HSE12 predicts that cadmium silicon phosphide (CdSiP2) [No. 122] has a calculated widest band gap in the vicinity of the Fermi level of 2.226 eV and a calculated energy gap between occupied and unoccupied states of 2.226 eV. Measurements on it find a band gap of 2.15 eV (chalcopyrite).
HISS+SOC predicts that a slab cut parallel to the (10-10) plane of NaSrBi (film thickness ~7 Å, plane indexed on the ordered lattice) has an E_vac − E_VBM of 3.11 eV.
PET-OMAD-S (machine-learned potential) predicts that a (10-10) slab of Y4AuCu2Zn [No. 166] (d_slab = 4.3 Å) has a γ_surf of 1.10 J/m².
r2SCAN predicts that TaGaOCl4 [No. 5] has a hole conductivity effective mass (directional harmonic mean) of 0.799 m₀.
HSE06 gives a (11-20) slab of NbMoN [No. 156] (d_slab = 7.7 Å) (remark: doubtful) a work function of 3.64 eV.
HSE06 gives indium on the strontium site (InSr) in strontium lutetium oxide (SrLu2O4) [No. 63] (1/4 substitution) a length of lattice vector a of 3.310 angstrom, a b-axis length of 10.92 angstrom, a c of 11.02 angstrom, a mean dopant–neighbour distance over the 6 closest atoms of 2.629 angstrom and a relative change in mean atomic volume of 0.278 %.
HSE06 gives Cs4STe [No. 166] a calculated energy band gap of 2.57 eV.
PBEsol gives a neutral gallium monovacancy (VGa) (site 2 of 2) in NaAgGa2S4 [No. 82] (32-atom supercell) (remark: doubtful: the moment doesn't fit the electron count, so bands are partly filled on this k-mesh) a total magnetic moment per cell of 1.828 μ_B and a highest spin magnetic moment among all atomic sites of 0.130 μ_B.
HSE06 predicts that the (110) surface of ScHfZn2 [Fm-3m] (6.9 Å film) has a work function of 4.18 eV.
HISS gives neutral molybdenum on the tungsten site (MoW) in a sheet of WMoSeTe3 (36-atom supercell) (remark: doubtful) an electron affinity (EA) of 3.96 eV.
PBEsol+DMFT predicts that LaMnIn5 [No. 123] has a highest long-lived on-site d-electron moment in the paramagnetic (PM) phase of 2.973 μ_B and a largest instantaneous d-shell magnetic moment of 3.237 μ_B.
HSE06 predicts that a (001) slab of TiPdP [No. 62] (d_slab = 14.6 Å) has a work function of 3.80 eV.
TM predicts that a (10-10) slab of TiNb2Zn6 [No. 191] (d_slab = 12.6 Å) has a work function of 4.79 eV.
HSE06 predicts that a (110) slab of α-thorium tetrachloride (d_slab = 9.1 Å) has a calculated lowest direct bandgap of 5.679 eV.
r2SCAN predicts that Ta3V3Co10 [No. 44] has an electronic density of states near the Fermi level (within about 0.4 eV) of 1.010 states/eV per atom.
r2SCAN+SOC predicts that MgLaAgIn [No. 216] has a volume per atom of 24.9 Å3/atom.
PBEsol predicts that In3SnBi [No. 11] (remark: doubtful) has an electronic density of states near the Fermi level (within about 0.2 eV) of 0.336 states/eV per atom.
LDA predicts that LaCoRhPt3 [No. 74] (remark: not the ground state) has a net spin moment of 0.21 Bohr magnetons per atom.
HSEsol gives a (010) slab of TiVO4 [No. 44] (d_slab = 3.8 Å) a calculated energy band gap of 1.85 eV.
PBEsol gives a neutral phosphorus monovacancy (VP) (site 1 of 6) in In3Ga2AlP6 [No. 6] (24-atom supercell) an average outward displacement of the defect's nearest neighbors of -0.234 angstrom and a maximum host-atom displacement of 0.522 angstrom.
AM05 gives strontium on the sodium site (SrNa) in NaAg2AlF6 [No. 148] (1/4 substitution) a substitution energy of -1.80 eV.
PBEsol predicts that a neutral magnesium monovacancy (VMg) (next to 4 In and 4 Mg) in Ca3Mg3In8 [No. 12] (relative to the pure elements, supercell of 28 atoms) has a ΔEf of 0.68 eV.
LDA predicts that neutral carbon on the silicon site (CSi) (site 5 of 5) in Si5C3 [No. 156] (supercell of 32 atoms, under silicon-rich conditions) (remark: doubtful: it includes the strain energy of another functional's geometry) has a ΔEf of 3.66 eV.
PBEsol predicts that a (10-10) slab of Ru3Ir2Co [No. 164] (d_slab = 9.2 Å) has a work function of 4.95 eV.
PET-MAD-S 1.6 (machine-learned potential) gives a (100) slab of orthorhombic Ag3Sn (d_slab = 9.6 Å) a γ_surf of 0.72 J/m².
PET-OMat-S (machine-learned potential) predicts that nickel on the silver site (NiAg) in RbAgZnSe2 [No. 12] (1/6 substitution) has a substitution energy of 0.99 eV.
r2SCAN+rVV10 gives thallium on the indium site (TlIn) (site 2 of 2) in Y12In3Al [No. 123] (1/6 substitution) a substitution energy of 0.37 eV.
HSE06 gives nickel on the iridium site (NiIr) in Ir2Rh7 [No. 162] (1/6 substitution) an electronic density of states near the Fermi level (within about 0.4 eV) of 0.945 states/eV per atom.
PBEsol gives lead on the arsenic site (PbAs) in BaRu2AsP [No. 107] (1/5 substitution) a substitution energy of 2.15 eV.
WC gives indium on the copper site (InCu) in chalcopyrite-type CuPN2 (25% In-doped) a calculated widest band gap in the vicinity of the Fermi level of 0.447 eV and a calculated energy gap between occupied and unoccupied states of 0.292 eV.
HSE06 gives a (010) slab of Rb2NiS2 [No. 71] (d_slab = 10.7 Å) an electron affinity (EA) of 3.05 eV.
HISS gives a (110) slab of Fe4CoSi [No. 123] (d_slab = 7.9 Å) a net spin moment of 2.19 Bohr magnetons per atom.